- Na₂ZnGe₂Se₆ in I4/mcm: B3LYP ΔEf -0.74 eV/atom
- B2 YIr: PET-OMat (a learned potential that was trained on PBE), at its own relaxed structure and not DFT's ΔEf -0.81 eV/atom; vs lab value: formation enthalpy -132 kJ/mol (powder, direct synthesis calorimetry at 1473 K)
- Sr3Ga3TaSi2O14 in P321: r2SCAN+D4 ΔEf -2.96 eV/atom
- cadmium thiochromite thiospinel: r2SCAN+D3 (remark: D3 may have made this false) ΔEf -1.05 eV/atom